According to r²SCANh+SOC, Zn$_{3}$HgS$_{3}$Te in R3m (-0.8% uniaxial strain along [1-100]) has an atomic volume of 22.8 Å3/atom.

At the DFT-r2SCAN level, Al$_{2}$CaGe$_{2}$ in P-3m1 shows an atomic volume of 21.5 Å3/atom. Experiment gives Al2CaGe2 (P-3m1) a volume of 21.68 Å³/atom (293 K, diffraction).